First-principles data

With MACE-MPA-0 (machine-learned potential), we obtain for KFe2S6 [No. 227] (remark: not the ground state) a shear modulus (Hill average) of 8.32 GPa, a Young's modulus (Hill average) of 23.60 GPa, an elastic constant C11 of 54.05 GPa, an elastic constant C12 of 45.94 GPa, an elastic constant C44 of 13.40 GPa and a Poisson's ratio (Hill average) of 0.419.
With MACE-MPA-0 (machine-learned potential), we obtain for In2TlAlSbAs3 [Cm] a shear modulus (Hill average) of 19.05 GPa and a Young's modulus (Hill average) of 50.47 GPa.
Calculations on In7GaP6As2 [No. 6] with MACE-MPA-0+D3(BJ) (machine-learned potential) yield a shear modulus (Hill average) of 26.96 GPa and a Young's modulus (Hill average) of 71.63 GPa.
With PET-OMat-S (machine-learned potential), we obtain for InGa2P2Sb [No. 44] (on the lattice of InGa2As2Sb) a shear modulus (Hill average) of 28.65 GPa, a Young's modulus (Hill average) of 68.12 GPa, a Poisson's ratio (Hill average) of 0.189, a longitudinal speed of sound in a polycrystal of 4.130 km/s, a transverse speed of sound in a polycrystal of 2.558 km/s and an elastic Debye temperature of 277.6 K.
With MACE-MPA-0 (machine-learned potential), we obtain for ScSi2NbO8 [I-4m2] a shear modulus (Hill average) of 86.53 GPa, a Young's modulus (Hill average) of 226.7 GPa, an elastic constant C11 of 339.3 GPa, an elastic constant C12 of 72.33 GPa, an elastic constant C13 of 140.8 GPa and an elastic constant C33 of 445.5 GPa.
Calculations on Fe2PtNi9 [Cmmm] with PET-OMat-S (machine-learned potential) yield a shear modulus (Hill average) of 89.52 GPa, a Young's modulus (Hill average) of 231.8 GPa, a Poisson's ratio (Hill average) of 0.294, a longitudinal speed of sound in a polycrystal of 5.504 km/s, a transverse speed of sound in a polycrystal of 2.971 km/s and an elastic Debye temperature of 438.8 K.
With MACE-MPA-0 (machine-learned potential), we obtain for Y2Sc5N7 [No. 71] a shear modulus (Hill average) of 145.2 GPa and a Young's modulus (Hill average) of 345.0 GPa.
With PET-OMat-S (machine-learned potential), we obtain for Al4N3P [No. 156] a shear modulus (Hill average) of 79.71 GPa, a Young's modulus (Hill average) of 201.5 GPa, an elastic constant C11 of 239.4 GPa, an elastic constant C12 of 77.36 GPa, an elastic constant C13 of 91.44 GPa and an elastic constant C33 of 288.2 GPa.
Calculations on YGaN2 [No. 156] with PET-OMAD-S (machine-learned potential) yield a shear modulus (Hill average) of 24.70 GPa, a Young's modulus (Hill average) of 69.58 GPa, an elastic constant C11 of 181.6 GPa, an elastic constant C12 of 91.02 GPa, an elastic constant C13 of 100.2 GPa and an elastic constant C33 of 199.1 GPa.
Calculations on CsKTe [F-43m] with PET-OMAD-S+D3(BJ) (machine-learned potential) yield a shear modulus (Hill average) of 4.37 GPa, a Young's modulus (Hill average) of 11.85 GPa, an elastic constant C11 of 21.01 GPa, an elastic constant C12 of 10.10 GPa and an elastic constant C44 of 3.76 GPa.
Measurements on GaAs (F-43m) find a Young's modulus of 117 GPa and a Poisson's ratio of 0.25. Measurements on GaAs (cubic, F-43m) find a Knoop hardness of 750 kgf/mm² (298 K). Measurements on GaAs (zincblende, F-43m) find a shear modulus of 48.8 GPa (isotropic polycrystal average). Calculations on wurtzite GaAs with r2SCAN yield a shear modulus (Hill average) of 46.73 GPa, a Young's modulus (Hill average) of 115.5 GPa, an energy relative to the zinc blende structure of 12.23 meV/atom, a Poisson's ratio (Hill average) of 0.235 and a Vickers hardness (empirical estimate) of 7.056 GPa.
Experimentally, MgO (Fm-3m) has a shear modulus of 130.2 GPa (experimental value quoted from Sinogeikin and Bass), a Young's modulus of 300 GPa (298 K), a Poisson's ratio of 0.185 (isotropic average of measured elastic constants), a longitudinal speed of sound of 9.771 km/s (polycrystal, 99.95% dense, 295 K, ultrasonic interferometry), a transverse speed of sound of 6.014 km/s (rock salt, 300 K, Hill average of single-crystal constants, ultrasonic pulse) and a Debye temperature of 946 K (periclase, single crystal). With r2SCAN, we obtain for B1 MgO a shear modulus (Hill average) of 138.5 GPa, a Young's modulus (Hill average) of 327.1 GPa, a Poisson's ratio (Hill average) of 0.181, a longitudinal speed of sound in a polycrystal of 9.901 km/s, a transverse speed of sound in a polycrystal of 6.179 km/s and an elastic Debye temperature of 966.4 K.